crystal & symmetry & case & theory & remark & result & measured \\
\hline
CaPd2O2(SeO4) & P-1 & - & r²SCAN & - & cell volume per atom 14.2 Å³/atom & - \\
monoclinic Ca$_{3}$SnO$_{4}$ & P2$_{1}$/m & - & r²SCAN & - & cell volume per atom 16.2 Å³/atom & - \\
NdHfAl2 & P-3m1 & - & r²SCAN & 4f moments left out; the magnetic order is undecided & magnetic moment 0.04 μ_B/atom & - \\
HfF4 & Fmmm & no spin & r²SCAN & - & E$_{f}$ -3.98 eV atom⁻¹ & HfF4 (monoclinic, C2/c): formation enthalpy = -461.4 kcal/mol (298 K) \\
orthorhombic Ag$_{2}$InSbO$_{6}$ & Imma & - & r2SCAN+rVV10 & - & cell volume per atom 12.8 Å³/atom & - \\
tetragonal K$_{2}$Cd$_{2}$OTe$_{2}$ & I4/mmm & - & GGA-PBEsol & - & cell volume per atom 26.4 Å³/atom & - \\
tetragonal CrMnAsF & P4/nmm & - & r2SCAN+rVV10 & - & largest atomic magnetic moment 4.34 μ_B; min(E$_{non}$-FM) − E$_{FM}$ -153 meV per magnetic atom & - \\
tetragonal Tl$_{2}$MoO$_{6}$ & I4$_{1}$/a & - & r²SCAN & - & volumetric mass density 8.66 g cm⁻³; energy relative to the most stable decomposition products 29 meV/atom; cohesive energy of the solid 4.31 eV atom⁻¹ & - \\
tetragonal NiIrSbO$_{6}$ & P4$_{2}$nm & - & r2SCAN+U & - & compression modulus 215 GPa & - \\
monoclinic KAl$_{2}$SbO$_{6}$ & Cm & - & r2SCAN+rVV10 & - & E$_{f}$ -2.60 eV atom⁻¹ & - \\
layered hexagonal MgMoN$_{2}$ & - & - & the learned potential PET-MAD, at its own relaxed structure and not DFT's & - & volume V after geometry optimisation with a machine-learned force field 9.62 Å³/atom; MLIP formation energy (MLIP-relaxed structures) -1.071 eV atom⁻¹; ΔE$_{MLIP}$ vs. competing phases (all phases MLIP-relaxed) -238 meV/atom & volume = 9.68 Å³/atom (298 K, diffraction) \\
(10$\bar{1}$0)-oriented hexagonal FeRu$_{2}$B surface & P6$_{3}$/mmc & - & r²SCAN & - & γ$_{surf}$ 2.58 J/m² & - \\
orthorhombic TiIr$_{2}$O$_{7}$ & Pnna & - & r2SCAN+rVV10 & - & E$_{f}$ -1.53 eV atom⁻¹ & - \\
CuSi2N3 & Cmc21 & - & G0W0@r2SCAN & - & G0W0-corrected r2SCAN minimum direct band gap 3.17 eV; ΔE$_{g}$ (direct minus fundamental, G0W0 from r²SCAN) 0.20 eV & - \\
PrZn3MnN4 & P21/m & - & r²SCAN & 4f moments left out & magnetic moment 0.00 μ_B/atom & - \\
BeTiN2 & P-4m2 & - & HSE & - & calculated band gap E$_{g}$ 3.41 eV & - \\
hexagonal Mo$_{3}$TcN$_{4}$ & P6$_{3}$mc & - & r²SCAN & - & E$_{f}$ -0.41 eV atom⁻¹ & - \\
monoclinic CoPd$_{2}$ZrO$_{6}$ & P2/m & - & r2SCAN+U & - & volumetric mass density 6.63 g cm⁻³; energy relative to the most stable decomposition products 111 meV/atom; N(E$_{F}$) 0.21 per eV per atom & - \\
monoclinic TeSe$_{5}$ & C2 & - & r2SCAN+rVV10 & - & volumetric mass density 5.18 g cm⁻³; energy relative to the most stable decomposition products 1 meV/atom; cohesive energy of the solid 2.67 eV atom⁻¹ & - \\
rhombohedral ThZr$_{2}$Fe$_{9}$ & R$\bar{3}$m & - & r²SCAN & - & cell volume per atom 15.0 Å³/atom & - \\
tetragonal YFe$_{5}$ & I4mm & - & r²SCAN & - & magnetic moment 2.08 μ_B/atom & - \\
Zn2Ta2O7 & P-1 & - & r²SCAN & - & volumetric mass density 7.92 g cm⁻³; energy relative to the most stable decomposition products 37 meV/atom; cohesive energy of the solid 6.04 eV atom⁻¹ & - \\
tetragonal Ca$_{2}$PbTe$_{3}$ & I4/mmm & - & AMSET (on r2SCAN's bands) & - & μ$_{n}$ in the cell 159.7 cm2/V·s; hole mobility (μ$_{h}$) of the cell's absorber 121.5 cm2/V·s & - \\
TiNb2O4 & P-1 & - & r2SCAN+U & - & volumetric mass density 5.80 g cm⁻³; energy relative to the most stable decomposition products 76 meV/atom; N(E$_{F}$) 0.16 per eV per atom & - \\
tetragonal Ta$_{3}$W & P4/mmm & - & r²SCAN & - & compression modulus 226 GPa & - \\
trigonal BiNbSb$_{2}$Te$_{6}$ & P312 & - & r2SCAN+rVV10 & - & E$_{f}$ -0.25 eV atom⁻¹ & - \\
tetragonal CoBe$_{3}$O & P$\bar{4}$m2 & - & r²SCAN & - & cell volume per atom 7.8 Å³/atom & - \\
monoclinic ZnMnO$_{2}$ & Cm & - & r2SCAN+U & - & E$_{f}$ -1.83 eV atom⁻¹ & - \\
hexagonal ScPtSi & P$\bar{6}$2m & - & r²SCAN & - & volumetric mass density 9.16 g cm⁻³; energy relative to the most stable decomposition products 53 meV/atom; cohesive energy of the solid 6.01 eV atom⁻¹; N(E$_{F}$) 0.39 per eV per atom & - \\
α-PbO2-type zinc(II) fluoride & - & - & r2SCAN+rVV10 & - & volumetric mass density 5.10 g cm⁻³; energy relative to the most stable decomposition products -2559 meV/atom; cohesive energy of the solid 3.74 eV atom⁻¹ & ZnF2 (P42/mnm): cohesive energy = 3.63 eV per atom (heats of formation); ZnF2 (tetragonal, P42/mnm): density = 4.9 g/cm³ \\
monoclinic Al$_{2}$GeSiTe$_{6}$ & Cm & - & r2SCAN+rVV10 & - & calculated band gap E$_{g}$ 1.41 eV & - \\
WMo2O7 & P21 & - & r2SCAN+rVV10 & the magnetic order is undecided & largest atomic magnetic moment 0.16 μ_B; net magnetization 0.00 T; modulus of the electron spin polarization P(E$_{F}$) 0.00 %; min(E$_{non}$-FM) − E$_{FM}$ 0.0 meV per magnetic atom & - \\